Simulation summary

compound  symmetry  system  experimental value  method  remark  volume [Å³/atom]
Si3CSn2  #156  +4.5% biaxial strain parallel to (0001)  -  SCAN  -  22
WNb2ReS8  #25  -  -  r2SCAN+D3(BJ)  -  18
Ag3SnP7  #11  +1% biaxial strain parallel to (001)  unstrained Ag3SnP7 (P21/m): volume = 19.82 Å³/atom (diffraction)  r2SCAN  -  20
AgZn  #166  -  AgZn (Pm-3m): volume = 15.72 Å³/atom (diffraction)  SevenNet-l3i5 (machine-learned potential)  -  17
PbGe  #186  -  -  r2SCAN  -  32
Cd3MnTe4  #25  +4.5% biaxial strain parallel to (001)  -  PBEsol  -  34
ZrTa2  #139  uniaxial strain ε = -1.5% along [001]  -  PET-MAD-S 1.6 (machine-learned potential)  -  20
Ga3AlO6  #8  +1% biaxial strain parallel to (001)  -  PBE  -  11
Ti2TaMoRu4  #123  -  -  PET-OMat-S (machine-learned potential)  -  15
AlB2-type NbB2  #191  uniaxial strain ε = +1.5% along [1-100]  -  r2SCAN  -  9
La2FeAlO6  #225  under an applied pressure of 6 GPa  -  PBE+U  doubtful  11
Al5InP4As2  Cm  -  -  LDA  -  22